Simulation summary

According to DFT-PBEsol, orthorhombic BaCaGeBi (Pmmm, No. 47) (at the lattice parameters of BaCaSnBi) (remark: without LO-TO splitting) has a highest zone-center phonon of 142 cm⁻¹.
At the DFT-r2SCAN level, Cu2YGaSe4 (I-42m) (on the lattice of Cu2InGaSe4) shows a mean distance to the nearest neighbour of 2.437 Å and a mean distance from the Y site to its 4 nearest neighbours of 2.706 Å.
According to DFT-r2SCAN, orthorhombic In3P2As (Imm2, No. 44) has a longitudinal speed of sound in a polycrystal of 4.644 km/s, a transverse speed of sound in a polycrystal of 2.559 km/s and an elastic Debye temperature of 284.4 K.
At the r²SCAN+rVV10 level, monoclinic CaSnO3 (C2/m, No. 12) (remark: without LO-TO splitting) shows a highest zone-center phonon of 714 cm⁻¹.
At the DFT-PBEsol level, tetragonal Ti3Cu2Zn (P4/mmm, No. 123) (at the lattice parameters of Sc3Cu2Zn) shows a magnetic moment of 0.3 μB per atom.
According to PET-OMAD-S+D3(BJ) (machine-learned potential), tetragonal BeHg2Zn2Se5 (I-4m2, No. 119) (remark: without LO-TO splitting) has a highest zone-center phonon of 487 cm⁻¹.
At the DFT-r2SCAN level, monoclinic Li2SiTe3 (Cc, No. 9) shows a computed band gap of 1.9 eV.
According to PBEsol0, trigonal MgZn3Se2Te2 (P3m1, No. 156) (-2.4% isotropic strain within the (0001) plane) has a computed smallest direct gap of 2.161 eV.
At the WC level, monoclinic Cu2ZnGeSe3Te (Cm, No. 8) shows a density of states within about 0.4 eV of the Fermi level of 0.152 states/eV per atom.
According to optB88-vdW, hexagonal Hf4CuN2S (P-6m2, No. 187) has a volume of 15 Å³ per atom.
According to DFT-r2SCAN, tetragonal V3Cu2 (I4/mmm, No. 139) (external pressure of 9 GPa) has a volume of 12 Å³ per atom.
At the evGW@r²SCAN level, tetragonal Cu2ZnI4 (I-42m, No. 121) (uniaxial ε_[100] = +2%, ε⊥ = 0) shows a computed band gap of 3.5 eV. In the lab, Cu2ZnI4 (I-42m) shows a band gap of 3.1 eV (film, optical absorption).
According to DFT-PBEsol, orthorhombic Sc2NiSb (Amm2, No. 38) (at the lattice parameters of Sc2NiAs) has a computed band gap of 0.0 eV.
According to DFT-HSE06, cubic K2YO6I (Fm-3m, No. 225) ((001) in-plane biaxial strain of +3%, no out-of-plane cell relaxation) has a computed band gap of 3.9 eV.
According to DFT (LDA), Pt2SnPdSe8 (P-1) (remark: doubtful: it includes the strain energy of another functional's geometry) has an energy of mixing from PtPdSe4 and PtSnSe4 in the C2/m structure of 7.636 meV/atom.
According to DFT-PBEsol, NaLi3Cu4S4 (C2/m) has a formation energy of -0.7 eV per atom.